crystal  symmetry  case  functional  remark  result  experiment
orthorhombic Ti4Si3Ge  Fmmm, #69  Sc-on-Ti substitution (site 2 of 2), 1 of 16 replaced  r²SCAN  -  mean density of states in a window of roughly ±0.4 eV centred on EF 0.563 states/eV per atom  -
ilmenite NaBiO3  -  -  SevenNet-l3i5 (machine-learned potential)  -  volume 15.2 Å³ per atom  volume 14.30 Å³/atom (diffraction)
L10 TiAl  -  -  EAM (force field)  -  volume 16.7 Å³ per atom  -
hcp Co  -  (10-10) surface plane, 6.4 Å thick film  GGA-PBEsol  -  magnetic moment 1.69 μB per atom  -
tetragonal LiGaTe2  P-4m2, #115  neutral Ga vacancy, relative to the pure elements, supercell of 32 atoms  MACE-MPA-0 (machine-learned potential)  -  formation enthalpy 2.79 eV  -
GaPN2O  Cm  (010) surface, 13.2 Å film  PBE0@PBE  -  calculated band gap 5.17 eV  -
monoclinic NiTi  P2_1/m, #11  neutral Ni vacancy, (010) biaxial strain ε = -1.5%, 24-atom cell, Ti-rich limit  GGA-PBE  -  formation enthalpy 1.20 eV  -
zinc-blende SiC  -  (110) surface plane, hydrogen-terminated film, 12.3 Å thick  GGA-PBEsol  -  nucleus-to-nucleus film thickness excluding hydrogen atoms 10.78 Å; minimum interatomic distance excluding H atoms 1.871 Å  -
B20 RuGe  -  (001) surface plane, 7.2 Å thick film  GGA-PBE  doubtful: it includes the strain energy of another functional's geometry  γ_surf 1.58 J m⁻²  -
rhombohedral BeZn3S3Se  R3m, #160  -  GGA-PBEsol  -  bulk modulus K 79 GPa  -
orthorhombic BaAg2TiSe4  I222, #23  -  GGA-PBEsol  -  calculated band gap 0.00 eV  -
cubic In4As3P  P-43m, #215  Se-on-P substitution, 1 of 4 replaced  GGA-PBE  doubtful  ΔE_sub -0.46 eV  -